| crystal | space group | system | method | result | experimental value |
|---|---|---|---|---|---|
| Sb2AsS2 | C2/m, monoclinic | (20-1) facet | r2SCAN meta-GGA | ionization potential (IP) 4.6 eV | - |
| CdSiBi2 | I-42d, tetragonal | - | r²SCAN+rVV10 | shear modulus μ 18 GPa; modulus of elasticity in tension 47 GPa | - |
| FeSi2 | Fm-3m, cubic | - | r²SCAN, with independent particles | optical constant k of the film at 193 nm 3.07; film refractive index at 193 nm 3.34 | - |
| Mg2CdZnO4 | I-42m | - | HSE06 hybrid DFT | total magnetic moment per atom 0.0 μ_B/atom | - |
| Al3Os2 | I4/mmm, tetragonal | - | r2SCAN meta-GGA | K_0 220 GPa | - |
| TlSc3O | Pm-3m, cubic | (110) facet | r²SCAN+rVV10 | specific surface energy 1.6 J/m^2 | - |
| Bi2SeS2 | R-3m | - | r²SCAN+rVV10 | r2SCAN-BTE κ_l ∥ a at room temperature 3.12 W/mK; κ_lat,b (300 K, BTE, r2SCAN) 3.12 W/mK; c-axis phonon thermal conductivity κ_ph at room temperature (Boltzmann transport equation, r²SCAN meta-GGA) 0.94 W/mK; cutoff MFP giving half of the total lattice thermal conductivity at room temperature by the BTE with the r2SCAN meta-GGA 31.7 nm; r2SCAN-BTE orientationally averaged lattice thermal conductivity at room temperature in the isotopically pure limit 2.40 W/mK; four-phonon contribution to the total scattering rate of heat-carrying phonons at room temperature (BTE, r2SCAN) 8.6 % | Bi2SeS2 (Pnma): thermal conductivity = 0.72 W/(m K) (polycrystal, 98% dense, 295 K, less the electrons' part, laser flash), thermal conductivity = 0.87 W/(m K) (polycrystal, 99% dense, 295 K, less the electrons' part, laser flash) |
| langasite-type TaAl3Ca3Si2O14 | - | (11-21) facet | r2SCAN meta-GGA | specific surface energy 1.3 J/m^2 | - |